Formula & Space group & System & Functional & Remark & Result & experiment \\
\hline
Ga₃Al₅N₇P & P3m1, trigonal & scandium atom occupying an aluminum lattice site (site 1 of 5), 1 in 15 & r2SCAN+D3(BJ)-ATM & - & substitutional energy -0.50 eV & - \\
V2MoB4 & Immm & (100) surface, 6.0 Å film & DFT-r2SCAN & - & workfunction 4.65 eV & - \\
Ta3Nb2TiC6 & P-1 & neutral Ti-on-Ta antisite (site 2 of 2), 24-atom cell & DFT (LDA) & - & mean density of states in a window of roughly ±0.4 eV centred on E_F 0.343 states/eV per atom & - \\
intermetallic Nb₂Co₃Zn₂ & R3̄m, rhombohedral & (101̄1) surface, 10.7 Å film & DFT-PBEsol & - & specific surface energy 2.38 J m⁻² & - \\
NdH2O2Cl & P21/m & neutral O vacancy (site 1 of 2), 24-atom cell & SCAN+rVV10 & - & cell spin magnetic moment 12 μB; largest on-site spin moment 2.636 μB & - \\
V₂W₃CN₄ & P3m1, trigonal & neutral tungsten vacancy defect (site 3 of 3), 40-atom cell, from the pure elements & DFT-PBEsol & - & ΔE_f -1.02 eV & - \\
intermetallic VPt₃ & P6₃/mmc, hexagonal & - & AM05 & - & calculated band gap E_g 0.00 eV & - \\
Mg6Pt5Ag & - & (001) film, about 14 Å thick ({101} on the underlying tetragonal axes), with In for the outermost Mg & DFT (LDA) & - & workfunction 4.72 eV & - \\
zirconium gold carbide Zr₂AuC & Cmcm, orthorhombic & (001) surface, 4.7 Å film & DFT-HSE06 & doubtful: it includes the strain energy of another functional's geometry & specific surface energy 1.59 J m⁻² & - \\
magnesium carbide MgC₂ & P4₂/mnm, tetragonal & palladium atom occupying a magnesium lattice site, 1 in 16 & DFT-HSE06 & doubtful: the cell's symmetry or starting geometry may have kept it from a lower structure & mean dopant-site bond length (CN = 2) 2.008 angstrom & - \\
ordered InP₀.₅Sb₀.₅ & P1̄, triclinic & neutral phosphorus vacancy defect (5-fold site), 36-atom cell, from the pure elements & GAM & doubtful: it includes the strain energy of another functional's geometry & ΔE_f -0.11 eV & - \\
Ta2WMo2 & Fmm2 & (010) surface, 9.1 Å film & DFT (LDA) & - & mean density of states in a window of roughly ±0.2 eV centred on E_F 0.797 states/eV per atom & - \\
Hg₃AsPCl₂ & P1, triclinic & - & rev-vdW-DF2 & - & V/N 28.0 Å³/atom & - \\
calcium iridium aluminum silicide CaIrAl₄Si₂ & P4/mmm, tetragonal & indium atom occupying a silicon lattice site, 1 in 8 & DFT (LDA) & - & mean density of states in a window of roughly ±0.4 eV centred on E_F 0.233 states/eV per atom & - \\
barium cobalt sulfide BaCo₂S₃ & Cmcm, orthorhombic & nitrogen atom occupying a sulfur lattice site (4-fold site), 1 in 12 & r2SCAN+rVV10 & - & mean density of states in a window of roughly ±0.4 eV centred on E_F 0.421 states/eV per atom; spin polarisation of the electronic states near the Fermi level -27.29 %; cell spin magnetic moment 18.38 μB; largest on-site spin moment 2.183 μB & - \\
Ni6InAl & P4/mmm & - & SevenNet-l3i5 (machine-learned potential) & - & V/N 12.2 Å³/atom & - \\
iridium bismuth antimonide IrBiSb & P2₁/c, monoclinic & - & PET-OMat-S (machine-learned potential) & without LO-TO splitting & highest phonon wavenumber at q = 0 (without LO–TO splitting) 217 cm-1 & - \\
calcium lead hydride Ca₃PbH₂ & Cmcm, orthorhombic & (110) surface, 13.9 Å film & DFT (LDA) & - & workfunction 3.07 eV & - \\
TlNbOF4 & C2 & Ge substituting for Nb, 1 in 4 & DFT-PBEsol & - & substitutional energy 6.34 eV & - \\
niobium vanadium cobalt germanide NbVCo₂Ge₂ & Pm, monoclinic & neutral niobium-on-vanadium antisite (site 2 of 4), 48-atom cell, from the pure elements & DFT-PBEsol & - & ΔE_f -0.40 eV & - \\
kotulskite (PdTe) & P6₃/mmc, hexagonal & - & r2SCAN+rVV10 & - & mean density of states in a window of roughly ±0.4 eV centred on E_F 0.495 states/eV per atom & - \\
bismuth titanium oxide Bi₂Ti₄O₁₁ & C2/m, monoclinic & - & DFT-r2SCAN & - & a-axis lattice constant 14.72 angstrom; unit cell dimension b 3.777 angstrom; unit-cell edge length c 10.16 angstrom & - \\
K2PdF3Cl & Amm2 & In substituting for Pd, 1 in 4 & AM05 & doubtful: it includes the strain energy of another functional's geometry & substitutional energy -1.80 eV & - \\
Ge₂Si₅C & Cm, monoclinic & tin atom occupying a silicon lattice site (site 4 of 5), 1 in 30 & DFT-r2SCAN & - & substitutional energy 0.14 eV & - \\
η-Mn₃N₂ & - & - & DFT-PBEsol & not the ground state & mean density of states in a window of roughly ±0.2 eV centred on E_F 0.709 states/eV per atom; spin polarisation of the electronic states near the Fermi level -30.12 %; largest on-site spin moment 2.446 μB & ordered moment 3.4 μB (for Mn, 11 K, neutron powder diffraction) \\
intermetallic Sc₃Ir₂Co & P3̄m1, trigonal & (101̄0) surface, 11.6 Å film & DFT-r2SCAN & - & net spin moment 0.21 μB/atom & - \\
Y2PdAu3Ga4 & P-4m2 & neutral Pd interstitial, 30-atom cell & MS-B86bl & - & mean density of states in a window of roughly ±0.4 eV centred on E_F 0.432 states/eV per atom & - \\
zirconium sulfide ZrS₂ & Fd3̄m, cubic & - & MACE-MPA-0+D3(BJ) (machine-learned potential) & - & V/N 22.9 Å³/atom & - \\
Mg2InN & R-3m & - & PET-OMat-S (machine-learned potential) & - & V/N 17.3 Å³/atom & - \\
SrAlSiH & P3m1, trigonal & - & MACE-MPA-0 (machine-learned potential) & - & formation energy from the elements -0.47 eV atom⁻¹ & - \\
rubidium chloride RbCl₃ & P1̄, triclinic & sulfur atom occupying a chlorine lattice site (site 2 of 3), 1 in 18 & DFT-HSE06 & - & a-axis lattice constant 6.240 angstrom; unit cell dimension b 7.118 angstrom; unit-cell edge length c 8.699 angstrom; mean dopant-site bond length (CN = 2) 2.258 angstrom; atomic volume change ΔΩ/Ω_0 0.162 % & - \\
Ti3Ir2Pd & P4/mmm & neutral Ti-on-Pd antisite, 24-atom cell & DFT-r2SCAN & - & avg. 1NN radial relaxation around the defect (+ outward, − inward) 0.012 angstrom; maximum displacement of a host atom from its unrelaxed position 0.137 angstrom & - \\